Calculated properties

crystal, space group, system, functional, remark, result, measured
Se4V3, -, ultrathin sheet, DFT (PBEsol), -, ⟨d_NN⟩ 2.495 Å; distance between the outermost atomic planes 9.614 Å; a-axis length 3.454 Å; mean first-shell distance at the V site 2.918 Å, -
monoclinic HfNbO8Ti2, Cm, -0.75% isotropic strain within the (001) plane, DFT (PBEsol), -, average volume per atom 12.8 Å3/atom, -
tetragonal MoO6W, P4mm, under uniaxial strain of -3.6% in the [110] direction, DFT (PBE), -, ΔE vs. the undeformed cell 23.74 meV per atom; uniaxial tensile stress (negative in compression) -13.92 GPa, -
S2Se2TaW, -, "ultrathin sheet, biaxial in-plane strain ε = +1%", DFT (PBEsol), doubtful, workfunction 5.77 eV, -
Heusler MnNi2Sb, -, -, DFT (PBE), -, D(E) averaged from about 0.2 eV below to about 0.2 eV above E_F 0.583 states/eV per atom; avg. Fermi velocity v_F 4.323 10⁵ m/s; electron spin polarization in an energy window around E_F -11.84 %; C11 136.6 GPa; C12 138.4 GPa; C44 70.39 GPa, -
cubic titanium, Im-3m, at a pressure of 1.5 GPa, EAM (force field), -, average volume per atom 16.6 Å3/atom, "Ti (Im-3m) at ambient pressure: volume 17.68 Å³/atom (298 K, diffraction)"
SbB5N6, R32, -, GFN1-xTB (tight binding), -, D(E) averaged from about 0.4 eV below to about 0.4 eV above E_F 0.399 states/eV per atom, -
orthorhombic Nb2Pd3S8, Pbam, -, r²SCAN+rVV10, doubtful, CBM effective mass 0.74 mₑ, -
orthorhombic O4TeTi, Cmmm, -, DFT (PBEsol), -, formation energy from the elements -1.99 eV/atom, -
orthorhombic MoSe8W3, Pmm2, +1.5% isotropic strain within the (010) plane, PET-OMAD-S+D3(BJ) (machine-learned potential), -, average volume per atom 19.2 Å3/atom, -
cubic BiLuNi, F-43m, fixed LuNiSb cell, r2SCAN meta-GGA, -, largest on-site spin moment 0.000 μB, -
Ge2VSbS5, P3m1, -, DFT-LDA, -, total magnetic moment per atom 0.22 Bohr magnetons per atom, -
Si2CGe, Pm, -, DFT (PBEsol), -, average volume per atom 15.3 Å3/atom, -
trigonal AsBInP, P3m1, +1.6% isotropic strain within the (10-10) plane, PET-OMAD-S (machine-learned potential), -, ΔE vs. the undeformed cell 5.163 meV per atom; mean in-plane normal stress in the tension-positive convention 2.733 GPa, -
tetragonal CoRuSi6V, I4mm, -, MACE-MPA-0 (machine-learned potential), -, C44 102.9 GPa, -
rhombohedral AgCo2Cu2, R-3m, +2.4% isotropic strain within the (0001) plane, r2SCAN meta-GGA, -, total magnetic moment per atom 0.73 Bohr magnetons per atom, -